First-principles data

Task: estimate the HSE06@PBE result for LaSb5O12 (R-3m).
Answer: theoretical electronic band gap 4.52 eV

Task: estimate the GW (G₀W₀@LDA) result for YTaO4 (P-4m2).
Answer: theoretical electronic band gap 3.94 eV
As measured, YTaO4 (phase not stated) has an optical gap of 5.0 eV (luminescence excitation spectrum).

Q: What does HSE06@PBE give for W<sub>2</sub>Se<sub>3</sub>S (R3m, rhombohedral)?
A: The theoretical electronic band gap is 1.42 eV.

Task: estimate the r²SCAN result for a sheet of Sn<sub>3</sub>Se<sub>4</sub>S<sub>2</sub> (+1% uniaxial strain in its plane, at right angles to a shortest lattice vector).
Answer: theoretical electronic band gap 1.30 eV

Task: estimate the HSE06@PBE result for Sn5GeSi4 (Imm2).
Answer: theoretical electronic band gap 0.92 eV

Task: estimate the PW91 result for GeSi2O6 (C2) (-1.2% biaxial strain in the (001) plane).
Answer: theoretical electronic band gap 4.88 eV

Task: estimate the r²SCAN+D3(BJ) result for In<sub>3</sub>GaSe<sub>2</sub>S<sub>2</sub> (R3m, rhombohedral) (+0.8% biaxial strain in the (0001) plane).
Answer: theoretical electronic band gap 0.77 eV

Task: estimate the PBE result for Fe<sub>3</sub>Pt<sub>2</sub>Ni<sub>3</sub> (Pmmm, orthorhombic) (+0.5% biaxial strain in the (010) plane).
Answer: theoretical electronic band gap 0.00 eV

Task: estimate the PBE result for sodium trifluorozincate (Pnma, orthorhombic) (+3% biaxial strain in the (001) plane, other dimensions held).
Answer: theoretical electronic band gap 3.71 eV

Task: estimate the r²SCAN result for CoAgGa<sub>2</sub> (Amm2, orthorhombic).
Answer: theoretical electronic band gap 0.00 eV

Q: What does PBE+D3(BJ) give for SrAl4 (I4/mmm) (+3% uniaxial strain along [001])?
A: The theoretical electronic band gap is 0.00 eV.

Q: What does HSE06 give for InGaAlP<sub>3</sub> (P3m1, trigonal) (on the lattice of InGaAlAs3)?
A: The theoretical electronic band gap is 1.47 eV.

Task: estimate the r²SCAN result for PdNiBi<sub>2</sub> (P-3m1, trigonal).
Answer: theoretical electronic band gap 0.00 eV

Task: estimate the LDA result for VSnPtSe<sub>6</sub> (P3m1, trigonal) (+2% biaxial strain in the (0001) plane).
Answer: theoretical electronic band gap 0.00 eV

Task: estimate the PBE result for BaCuSnO<sub>4</sub> (I4mm, tetragonal) (at 8 GPa).
Answer: theoretical electronic band gap 0.00 eV

Q: What does PBE give for Ba2SbI (P3m1)?
A: The theoretical electronic band gap is 1.54 eV.

Q: What does HSE06@PBE give for SnGe<sub>2</sub>O<sub>6</sub> (C2/c, monoclinic) (+0.5% biaxial strain in the (001) plane)?
A: The theoretical electronic band gap is 4.03 eV.

Task: estimate the LDA result for Al<sub>2</sub>PAs (Cm, monoclinic).
Answer: theoretical electronic band gap 1.39 eV

Task: estimate the r²SCAN0 result for Ga<sub>2</sub>AlInO<sub>6</sub> (No. 8) (ε_[100] = +2.4%, uniaxial).
Answer: theoretical electronic band gap 4.90 eV

Q: What does LDA give for 1T-HfS2 (P-3m1) (+1.5% biaxial strain in the (0001) plane)?
A: The theoretical electronic band gap is 0.77 eV.
Measurements on unstrained HfS2 (P-3m1) find a band gap of 1.9 eV.

Task: estimate the PBE result for Zn<sub>2</sub>SSe (P-4m2, tetragonal) (+1% biaxial strain in the (001) plane).
Answer: theoretical electronic band gap 1.46 eV

Task: estimate the PBE result for Ga<sub>3</sub>Al<sub>3</sub>Sb<sub>5</sub>P (P3m1, trigonal).
Answer: theoretical electronic band gap 0.00 eV

Q: What does PBEsol give for ScIn2GaO6 (R3) (+3% biaxial strain in the (10-10) plane, other dimensions held)?
A: The theoretical electronic band gap is 1.93 eV.

Task: estimate the PBE0@PBE result for AlSb (F-43m) (at 4.5 GPa).
Answer: theoretical electronic band gap 2.28 eV
Measurements on AlSb (zincblende, F-43m) at ambient pressure find a band gap of 1.6 eV (0 K).

Task: estimate the optB88-vdW result for α-LiH2N (I-4) (-4.5% biaxial strain in the (110) plane).
Answer: theoretical electronic band gap 3.63 eV

Q: What does LDA give for CoP (P63/mmc)?
A: The theoretical electronic band gap is 0.00 eV.

Q: What does PBE give for Li<sub>2</sub>MgZnH<sub>6</sub> (Fm-3m, cubic)?
A: The theoretical electronic band gap is 0.75 eV.

Q: What does PBEsol give for Sn<sub>2</sub>Si<sub>3</sub>Ge<sub>5</sub> (I-4m2, tetragonal) (-2.4% uniaxial strain along [110])?
A: The theoretical electronic band gap is 0.00 eV.

Task: estimate the r²SCAN0 result for wurtzite InP (P63mc).
Answer: theoretical electronic band gap 2.23 eV
Experiment gives InP (P63mc) a band gap of 1.42 eV (nanostructure, 300 K, photoluminescence).

Task: estimate the revTPSS result for SrPbTi<sub>2</sub>O<sub>6</sub> (P4/mmm, tetragonal) (+1.5% biaxial strain in the (001) plane, other dimensions held).
Answer: theoretical electronic band gap 1.91 eV
As measured, Pb0.5Sr0.5TiO3 (alloy) has an optical gap of 3.55 eV (film).

Task: estimate the GLLB-SC result for β-cristobalite SiO2 (I-42d) (at 2.5 GPa).
Answer: theoretical electronic band gap 10.34 eV
Experimentally, SiO2 (amorphous, fused silica) at ambient pressure has a band gap of 8.9 eV.

Q: What does PBEsol give for Sc<sub>2</sub>GaAlO<sub>6</sub> (Cm, monoclinic) (-1.5% uniaxial strain along [100])?
A: The theoretical electronic band gap is 2.84 eV.